With r²SCAN, we obtain for cubic Co₂₁B₆Sn₂ (space group Fm-3m) a density of states N(E) averaged over approximately EF ± 0.4 eV of 0.928 states/eV per atom, a spin polarisation in the vicinity of the Fermi level of -56.88 % and a largest atomic spin magnetic moment of 2.075 Bohr magnetons.
With GGA-PBEsol, we obtain for orthorhombic Li₃ClI₂ (space group Imm2) a hole effective mass mh* harmonically averaged over directions of 1.050 m0.
With GGA-PBEsol, we obtain for tetragonal Fe₆CoNi₃ (space group P4mm) a density of states N(E) averaged over approximately EF ± 0.2 eV of 0.928 states/eV per atom and a largest atomic spin magnetic moment of 2.526 Bohr magnetons.
With HSE, we obtain for orthorhombic Fe₂CoNiGe₈ (space group Immm) (+0.8% isotropic strain within the (010) plane) a calculated VBM–CBM gap of 0.00 eV.
With GGA-PBEsol, we obtain for L12 Mn₃Ge (space group Pm-3m) (+1.6% isotropic strain within the (111) plane) a cell volume per atom of 11.9 Å³ per atom.
With Stillinger-Weber (force field), we obtain for monoclinic Zn₂SSe (space group Pm) a cell volume per atom of 21.4 Å³ per atom.
With PBEsol+DMFT, we obtain for tetragonal PdNi₂In (space group P4/mmm) (-1% isotropic strain within the (001) plane) a highest long-lived on-site d-electron moment in the paramagnetic (PM) phase of 0.313 Bohr magnetons, a largest unscreened (instantaneous) d-shell local moment of 1.008 Bohr magnetons and a quasiparticle mass enhancement of 2.210.
Calculations on monoclinic Ti₂InTe₄ (space group P2/m) (lattice parameters set to Zr₂InTe₄ values) with r²SCAN yield a density of states N(E) averaged over approximately EF ± 0.2 eV of 0.856 states/eV per atom, a Hill shear modulus of 12.94 GPa, a modulus of elasticity (Hill average) of 31.24 GPa, a Hill-averaged Poisson ratio of 0.207, an aggregate compressional wave velocity VP of 2.642 km/s and a shear sound speed (polycrystalline) of 1.606 km/s.
Calculations on tetragonal NaCaIrH₆ (space group P4₂/mmc) with r²SCAN yield a formation energy per atom of -0.64 eV per atom.
With GLLB-SC, we obtain for chalcopyrite-type CuPN₂ (+1.6% isotropic strain within the (100) plane) (remark: doubtful) a hole effective mass mh* harmonically averaged over directions of 1.756 m0.
With OFR2, we obtain for tetragonal Hf₄Pt₄TlInSb₂ (space group I-4) a cell volume per atom of 21.0 Å³ per atom.
With r²SCAN+rVV10, we obtain for GeC (space group Imm2) a cell volume per atom of 15.8 Å³ per atom.
With r²SCAN+D3(BJ), we obtain for trigonal silicon(IV) selenide (SiSe₂) (space group P-3m1) an elastic stiffness constant C33 of 33.09 GPa, an elastic stiffness constant C44 of 9.82 GPa and a Hill-averaged Poisson ratio of 0.220.
Calculations on V3MnGa2C2 (space group P-3m1) (P-3m1 order with 0% unlike pairs) with r²SCAN yield a magnetic moment per atom of 0.30 μ_B/atom.
With HSE06@PBE, we obtain for orthorhombic CaPbSn₂O₆ (space group Pmm2) (at 12 GPa) a calculated direct band gap of 5.090 eV.
Calculations on Mg4TiSnO8 (space group P-1) with MACE-MPA-0 (machine-learned potential) yield a cell volume per atom of 12.6 Å³ per atom.
Calculations on triclinic ZnTl₃AsSe₄ (space group P1) (-1% isotropic strain within the (001) plane) with GGA-PBEsol yield a cell volume per atom of 27.8 Å³ per atom.
With MACE-MPA-0 (machine-learned potential), we obtain for orthorhombic Ba₂ZnBi₂ (space group Ibam) (-1.2% [010] uniaxial strain) a cell volume per atom of 38.3 Å³ per atom. As measured, unstrained Ba2ZnBi2 (Ibam) has a volume of 36.96 Å³/atom (200 K, diffraction).
Calculations on monoclinic AgCuZnSnSe₄ (space group C2) (ordered variant in I-4) with GGA-PBEsol yield a cell volume per atom of 24.1 Å³ per atom.
With SevenNet-l3i5 (machine-learned potential), we obtain for tetragonal Ba₇Bi₃N₂ (space group I4/mmm) a cell volume per atom of 38.4 Å³ per atom.
Calculations on FeSi-type ZrSb with r²SCAN yield a bulk modulus K of 110 GPa.
With PET-MAD-S 1.6 (machine-learned potential), we obtain for monoclinic In₃Ga₄P₆As (space group Cm) a cell volume per atom of 22.9 Å³ per atom.
Calculations on hexagonal W₃VSe₈ (space group P-6m2) (+0.8% isotropic strain within the (10-10) plane) with MS0 yield a magnetic moment per atom of 0.08 μ_B/atom.
With MACE-MPA-0 (machine-learned potential), we obtain for trigonal Ti₃Ru₂Cu (space group P-3m1) a bulk modulus K of 181 GPa.
With MACE-MPA-0 (machine-learned potential), we obtain for trigonal Sr₂In₆Ga (space group P-3m1) (remark: without LO-TO splitting) an ω_max(Γ) of 132 cm^-1.
With r²SCAN, we obtain for triclinic C₁₄H₁₄N₄O₆ (space group P-1) a calculated direct band gap of 2.284 eV.
Calculations on Fe2Rh4InGa (space group P4/mmm) with SevenNet-l3i5 (machine-learned potential) yield a lowest zone-center optical phonon frequency (negative if imaginary) of 87.20 cm^-1.
Calculations on V7Cr (space group I4/mmm) with LDA yield a density of states N(E) averaged over approximately EF ± 0.2 eV of 1.609 states/eV per atom.
With WC, we obtain for monoclinic ditantalum pentoxide (Ta₂O₅) (space group C2/m) (-2.25% isotropic strain within the (010) plane) a calculated VBM–CBM gap of 3.11 eV. As measured, Ta2O5 (phase not stated) has a band gap of 4.0 eV (n-type).
With GGA-PBEsol, we obtain for cubic CsKUBr₆ (space group F-43m) (+1% isotropic strain within the (111) plane) a magnetic moment per atom of 0.22 μ_B/atom.
Calculations on rhombohedral KUF₆ (space group R-3) with HSE (remark: doubtful) yield a lowest zone-center optical phonon frequency (negative if imaginary) of 47.72 cm^-1.
With r²SCAN, we obtain for tetragonal V₅Se₄ (space group I4/m) (at 4 GPa) a lattice parameter along the a axis of 9.186 angstrom, a unit-cell parameter c of 3.295 angstrom, a density ρ of 6.817 g/cm^3, an average nearest-neighbor distance of 2.456 angstrom, a minimum first-shell distance around Se of 2.435 angstrom and a longest Se bond length in the first coordination shell of 2.626 angstrom.